Computed values

Within DFT-PBEsol, WC-type MoN [P-6m2] is found to have a volume of 9.9 Å³/atom. Experimentally, MoN (P63mc) has a volume of 10.01 Å³/atom (diffraction).
Within MS-PBEl, NaLiCs₂S₂ [C2/m, monoclinic] is found to have a mean electron mass of 0.36 m_e.